First-principles data

* AgCuHgSnS$_{4}$ (I$\bar{4}$, No. 82): HSE computed band gap 0.93 eV
* CaNi(CO$_{3}$)$_{2}$ (R$\bar{3}$, No. 148): r²SCAN+U (remark: the magnetic order is undecided) largest atomic moment 1.73 μB, magnetisation 0.22 T, lead of parallel spins over the best other order 0.0 meV per magnetic atom
* SrLaSi$_{4}$ (I$\bar{4}$m2, No. 119): r²SCAN with the coupling to phonons Sommerfeld coefficient γ in r2SCAN, with any correction for spin-orbit coupling 6.07 mJ/(mol K²)
* BaAg$_{2}$SnS$_{4}$ (I222, No. 23): r²SCANh, of the electrons alone, at long wavelengths birefringence 0.197, refractive index 2.363
* Hf2CuGe4 (Cmcm): r²SCAN+rVV10 volume 16.6 Å³/atom; vs measured: volume 16.57 Å³/atom (diffraction)
* zinc-blende ZnSe (F-43m): TASK computed excess of the least direct gap over the band gap in TASK 0.00 eV
* cadmium telluride: phonons at Γ and the response to a field (r²SCAN+rVV10) static permittivity, as AMSET was given it 10.5, polar phonon's effective energy 21 meV
* Sr$_{2}$Hf$_{3}$O$_{8}$ (C2/m, No. 12), gap: own, wavelength: 589, thickness: 500: r²SCAN with independent particles and r²SCAN's gap, at long wavelengths long-wave refractive index by independent particles 1.93, long-wave birefringence by independent particles 0.083
* alpha-manganese monosulfide (Fm$\bar{3}$m, No. 225): r²SCAN bulk modulus 84 GPa; vs measured: bulk modulus 81 GPa (alabandite, isothermal, static compression)
* CdTl$_{2}$GePo$_{4}$ (I$\bar{4}$2m, No. 121): r²SCAN+rVV10 shear modulus 12 GPa, Young's modulus 32 GPa
* Na$_{2}$Ni$_{3}$O$_{5}$ (P$\bar{1}$, No. 2), temperature: 300, mass of: Na, mass: 7.0: Boltzmann equation in r²SCAN+U, with Na's mass set to 7 mean width of the phonons, as a share of their frequency, at 300 K by the Boltzmann equation in r2SCAN+U, with one element's mass changed 1.17 %, share of the lattice thermal conductivity that is tunnelling between modes at 300 K by the Boltzmann equation in r2SCAN+U, with one element's mass changed 5.58 %, share of the heat-carrying phonons' scattering that is by four-phonon collisions at 300 K by the Boltzmann equation in r2SCAN+U, with one element's mass changed 4.2 %, free path beyond which half of the heat is carried at 300 K by the Boltzmann equation in r2SCAN+U, with one element's mass changed 34.0 nm
* Ba$_{2}$GeAs$_{2}$ (P2$_{1}$/c, No. 14): HSE complexity factor of the electrons in HSE06 4.7, electron mass in HSE06, in the lightest direction 0.28 mₑ, electron mass in HSE06, in the heaviest direction 3.31 mₑ, least vertical distance from the electrons' band to the next, near its edge, in HSE06 0.16 eV, assured complexity factor of the electrons in HSE06 4.7, assured density-of-states mass of the electrons in HSE06 1.60 mₑ